K$_2$AgRhCl$_6$ (Fm$\bar{3}$m)
functional: OFR2
volume: 23.9 Å³/atom

C$_{12}$H$_{16}$CdN$_2$O$_8$ (C2/m), pressure: 3 GPa
functional: r2SCAN+D3(BJ)-ATM
volume: 8.4 Å³/atom
measured: C12H16CdN2O8 (C2/m) at ambient pressure: volume = 9.86 Å³/atom (293 K, diffraction)

In$_2$Al$_6$AsPSb$_6$ (Cm)
functional: PET-OMat-S (machine-learned potential)
volume: 29.5 Å³/atom

CsOsBr$_6$ (R$\bar{3}$m), pressure: 4 GPa
functional: MACE-MPA-0 (machine-learned potential)
volume: 31.0 Å³/atom

C16H12N8Te2 (P-1)
functional: r2SCAN+D3(BJ)
volume: 11.2 Å³/atom

Sc$_2$C (P$\bar{3}$m1)
functional: optB88-vdW
volume: 17.8 Å³/atom

Sb$_3$Ga$_3$N$_5$As (P3m1), pressure: 1 GPa
functional: r2SCAN+D3(BJ)
volume: 17.0 Å³/atom

Pd5Ag4 (I4/m)
functional: r2SCAN
volume: 16.0 Å³/atom

Ga5B3N7As (P3m1)
functional: r2SCAN+rVV10
volume: 10.6 Å³/atom

La$_2$Ag$_2$ZnCd (P$\bar{3}$m1)
functional: MACE-MPA-0 (machine-learned potential)
volume: 25.1 Å³/atom

MgCd6ZnS8 (P-42m)
functional: HSE06
volume: 24.4 Å³/atom

Na$_2$LiNiH$_6$ (Fm$\bar{3}$m), pressure: 6 GPa
functional: PBEsol
volume: 7.8 Å³/atom

CaCdC$_2$O$_6$ (R$\bar{3}$)
functional: PBEsol
volume: 11.8 Å³/atom

Nb2Co3NiSi4 (P-4m2)
functional: LDA
volume: 12.2 Å³/atom

ordered Cd$_{0.5}$Zn$_{0.5}$S (P3m1)
functional: Stillinger-Weber (force field)
volume: 22.1 Å³/atom

C$_7$H$_5$Br$_2$NO$_2$ (P$\bar{1}$), +2% [010] uniaxial strain
functional: r2SCAN+D3(BJ)
volume: 12.2 Å³/atom
measured: unstrained C7H5Br2NO2 (P-1): volume = 12.35 Å³/atom (293 K, diffraction)

MnCoCdSi (P4mm), +3.6% biaxial strain in the (100) plane
functional: PBEsol
volume: 13.6 Å³/atom

Hf$_6$CuTe$_2$ (P$\bar{6}$2m)
functional: PBEsol
volume: 20.1 Å³/atom

Co$_2$PtNi$_3$ (R$\bar{3}$m)
functional: EAM (force field)
volume: 11.3 Å³/atom

Ta$_4$Pt$_5$Pd (P4/mmm), +4.5% [100] uniaxial strain
functional: PBEsol+SOC
volume: 16.0 Å³/atom

L12-ordered AgCu$_3$
functional: optB86b-vdW
volume: 13.1 Å³/atom

ZrTa$_3$Si$_3$Ge (Pm)
functional: SG4
volume: 15.8 Å³/atom

Ta$_4$Pd (I4/m), pressure: 5 GPa
functional: BEEF-vdW
volume: 17.4 Å³/atom

4H-ZnS (P6$_3$mc)
functional: optB88-vdW
volume: 20.5 Å³/atom
measured: volume = 19.81 Å³/atom (4-layer polytype, diffraction)